At the r2SCAN level, HgMgCaF6 [Imm2, orthorhombic] (remark: doubtful) shows an orientationally averaged effective hole mass (harmonic average) of 3.917 m₀.
At the PBEsol level, In5P4Sb [I-4, tetragonal] shows an average volume per atom of 27.0 Å3/atom.
According to PBEsol+D3, cubic BAs [F-43m, cubic] ([001] axis strained uniaxially by -1.5%) has an average volume per atom of 13.6 Å3/atom. Experiment gives unstrained BAs (F-43m) a volume of 13.63 Å³/atom (diffraction).
According to r2SCAN, CaPb2SbBr2Cl [P4/mmm, tetragonal] has a density of electronic states g(E) within roughly 0.2 eV on either side of the Fermi level of 0.119 states/eV per atom.
At the HISS level, PdRuTi4 [P4/mmm, tetragonal] ((001) plane strained biaxially by -3%) shows a calculated band gap of 0.00 eV.
At the HSE06 level, CrMoVW [P4mm, tetragonal] shows an average volume per atom of 13.9 Å3/atom.
At the HSE06 level, Al2CuSe3I [Cm, monoclinic] (at a pressure of 2 GPa) shows a calculated band gap of 2.47 eV.
At the AK13 level, ZrPbO4 [I-4m2] (remark: doubtful) shows an orientationally averaged effective hole mass (harmonic average) of 1.445 m₀.